First-principles data

Within PBEsol, AlB2As2P (P3m1) is found to have a density of 4.082 g/cm³, a mean distance to the nearest neighbour of 2.114 Å, a lattice constant a of 3.467 Å, a lattice constant c of 17.93 Å and a mean distance from the As site to its first shell of neighbours of 2.235 Å. LiAgB2Si2 (P-3m1) was studied in PBE, where its density equals 3.914 g/cm³, its mean distance to the nearest neighbour equals 2.250 Å, its lattice constant a equals 3.430 Å, its lattice constant c equals 8.018 Å and its mean distance from the Si site to its 3 nearest neighbours equals 1.983 Å. PtReS2Se2 (P3m1) was studied in PBE+D3(BJ), where its density equals 8.995 g/cm³, its mean distance to the nearest neighbour equals 2.450 Å, its lattice constant a equals 3.295 Å, its lattice constant c equals 11.85 Å and its mean distance from the Pt site to its 6 nearest neighbours equals 2.496 Å. Within PBE, LiZnN (lithium zinc nitride) (F-43m) is found to have a density of 4.797 g/cm³, a mean distance to the nearest neighbour of 2.133 Å, a lattice constant a of 4.926 Å and a mean distance from the N site to its 8 nearest neighbours of 2.133 Å. As measured, LiZnN (F-43m) has a density of 4.61 g/cm³ (antifluorite type) and a = 4.877 Å (C1_b, ordered). Within r2SCAN, Ta3AlC2 (P6_3/mmc) is found to have a density of 12.41 g/cm³, a mean distance to the nearest neighbour of 2.303 Å, a lattice constant a of 3.090 Å, a lattice constant c of 19.21 Å and a mean distance from the Ta site to its first shell of neighbours of 2.202 Å. In the lab, it shows a density of 12.2 g/cm³ (theoretical density from lattice parameters) and a = 3.1, c = 19.2 Å (293 K, diffraction). Within PBEsol, Y2InGaS6 (P-6m2) is found to have a density of 3.966 g/cm³, a mean distance to the nearest neighbour of 2.510 Å, a lattice constant a of 4.221 Å, a lattice constant c of 15.05 Å and a mean distance from the S site to its first shell of neighbours of 2.573 Å. ordered WS1.25Se0.75 (Pm) (Pm order with 25% unlike pairs) was studied in PBE+D3(BJ), where its density equals 8.550 g/cm³, its mean distance to the nearest neighbour equals 2.439 Å, its lattice constant a equals 5.540 Å, its lattice constant b equals 3.200 Å, its lattice constant c equals 12.40 Å and its β of the conventional cell equals 90.02 °. Ag4OI2 (I4/mmm) was studied in PBEsol, where its density equals 7.809 g/cm³, its mean distance to the nearest neighbour equals 2.439 Å, its lattice constant a equals 4.392 Å, its lattice constant c equals 15.46 Å and its mean distance from the Ag site to its first shell of neighbours equals 2.267 Å.